Simulation summary

| crystal | space group | case | method | remark | result | experiment |
|---|---|---|---|---|---|---|
| Sr2ScO3F | P4/nmm | - | GGA-PBEsol | - | volume per atom 14.8 Å³/atom | - |
| rhombohedral InSe | - | point defect Be_In (site 1 of 2), 1 of 14 replaced | r²SCAN+D3(BJ) | doubtful: it includes the strain energy of another functional's geometry | substitution energy 0.76 eV | - |
| BaCaZnNSb | P21/m | - | MACE-MPA-0 (machine-learned potential) | - | transverse sound velocity v_t of the polycrystalline aggregate 2.087 km s⁻¹; Debye temperature from elastic constants 235.3 K | - |
| Ra2LuMoO6 | I4/mmm | point defect Se_O, 1 of 18 replaced | r2SCAN meta-GGA | - | lattice parameter a 5.977 Å; cell parameter along the c axis 8.756 Å; avg. dopant–NN distance (2 neighbors) 2.516 Å; volume change per atom 5.340 % | - |
| (11-20) Ru3PtAl4 surface | R-3m | 10.5 Å thin film | r²SCAN+SOC | - | work function Φ 4.77 eV | - |
| TiP2S6 | R3 | - | rVV10 | - | formation enthalpy -0.68 eV/atom | - |
| NbRuPt2 | P4/mmm | neutral Nb-on-Ru antisite, 32-atom cell | GGA-PBEsol | - | average DOS within approximately ±0.4 eV of the Fermi level 0.621 states/eV per atom | - |
| Ti10ZnSb5 | C2 | point defect Ti_Sb[0] (next to 10 Ti), 32 atoms per supercell, pure elements as reference | PET-MAD-S 1.6 (machine-learned potential) | - | ΔE_f 2.17 eV | - |
| Ga2SbP | Pmc21 | - | BEEF-vdW | - | energy of mixing ΔE_mix (reference states: GaP and GaSb, both in space group P63mc) 53.10 meV atom⁻¹ | - |
| La2YSn | P4/mmm | Pb substituting for Sn, 25% Pb | r²SCAN+SOC | - | average DOS within approximately ±0.4 eV of the Fermi level 1.163 states/eV per atom | - |
| scrutinyite (PbO2) | - | (010) face, 5.9 Å thin film | HSE06 hybrid DFT | - | electron affinity (EA) 6.98 eV | - |
| Cd2SnS2Se | P3m1 | point defect V_Sn[0], 24 atoms per supercell, pure elements as reference | HSE06 hybrid DFT | doubtful: it includes the strain energy of another functional's geometry | ΔE_f 1.26 eV | - |
| CoSn2 | I4/mcm | point defect Sb_Sn, 6.25% Sb doping | MS-B86bl | - | average DOS within approximately ±0.4 eV of the Fermi level 0.508 states/eV per atom | - |
| Sn2Ge2SSe7 | P3m1 | point defect Ge_Se[0] (site 1 of 7), 36 atoms per supercell, pure elements as reference | HSE06+D3(BJ) | doubtful: it includes the strain energy of another functional's geometry | ΔE_f 0.75 eV | - |
| TaIr | P4/mmm | Nb substituting for Ta, 25% Nb | PBEsol+DMFT | - | largest paramagnetic-state d-shell local moment at long times 0.089 μ_B; maximum instantaneous local moment of a d shell 1.711 μ_B | - |
| (11-20) Al4N2PAs surface | P3m1 | 5.3 Å thin film | HSE06 hybrid DFT | - | calculated direct gap E_g,dir 2.278 eV | - |
| Co2Ga2Sn | P-3m1 | neutral Ga vacancy, 30-atom cell, from the pure elements | OFR2 | doubtful: it includes the strain energy of another functional's geometry | ΔE_f 2.18 eV | - |
| (0001) Rh2NiAl4 surface | R-3m | 13.3 Å thin film | r²SCAN+rVV10 | - | work function Φ 4.40 eV | - |
| full-Heusler HfNi2Sn | Fm-3m | - | r2SCAN meta-GGA | - | volume per atom 15.1 Å³/atom | volume = 15.19 Å³/atom (diffraction) |
| BaSeAs2O8 | C2/m | - | BLYP+D3 | doubtful | reciprocal of the direction-averaged inverse hole effective mass 2.155 m_0 | - |
| TiIrGe | Pnma | - | GGA-PBEsol | - | volume per atom 15.0 Å³/atom | - |
| (10-10) Hf3IrAl3Si2 surface | P-62m | 11.3 Å thin film | GGA-PBEsol | - | work function Φ 3.71 eV | - |
| (100) CaTi2Ga4 surface | I4/mmm | 3.4 Å thin film | GGA-PBEsol | doubtful | average DOS within approximately ±0.2 eV of the Fermi level 1.084 states/eV per atom | - |
| Ti3Ir2In3 | P-62m | point defect Nb_Ti, 1 of 9 replaced | SOGGA | doubtful: it includes the strain energy of another functional's geometry | substitution energy 0.80 eV | - |
| Co3Cu3Sn2 | Pmmm | - | GGA-PBEsol | doubtful | net spin moment 0.18 μB/atom | - |
| (100) MnAuO3 surface | P21/m | 4.4 Å thin film | HSE06 hybrid DFT | not the ground state | electron affinity (EA) 4.87 eV | - |
| MnFeCoPd | P4mm | - | GGA-PBEsol | - | volume per atom 12.1 Å³/atom | - |
| CuAl2-type AgIn2 | - | - | HSE12s | - | average DOS within approximately ±0.4 eV of the Fermi level 0.357 states/eV per atom | - |
| KV3O8 | P21/m | - | r2SCAN meta-GGA | - | lattice parameter a 5.002 Å; lattice constant b 8.396 Å; cell parameter along the c axis 7.703 Å | a = 4.974, b = 8.379, c = 7.636 Å (powder XRD, on the paper's own axes) |
| Ca2GeS4 | Fddd | - | HSE06 hybrid DFT | - | calculated direct gap E_g,dir 3.218 eV | - |
| MnSn4Te5 | I4 | point defect V_Te[0] (next to 1 Mn and 5 Sn), 30 atoms per supercell, pure elements as reference | PET-OMat-S (machine-learned potential) | not the ground state | ΔE_f 1.56 eV | - |
| FeNi5B4 | C2/m | - | r2SCAN meta-GGA | - | net spin moment 0.24 μB/atom | - |